| crystal | symmetry | method | result | experimental value |
|---|---|---|---|---|
| diamond cubic elemental silicon | Fd-3m, cubic | PBE+D3 | highest phonon at Γ with LO-TO splitting 517 cm⁻¹ | zone-centre LO phonon = 517 cm⁻¹ (298 K) |
| YAG (yttrium aluminium garnet) | Ia-3d, cubic | r2SCAN+D3 | volume 10.7 Å³ per atom | volume = 10.82 Å³/atom (296 K, diffraction) |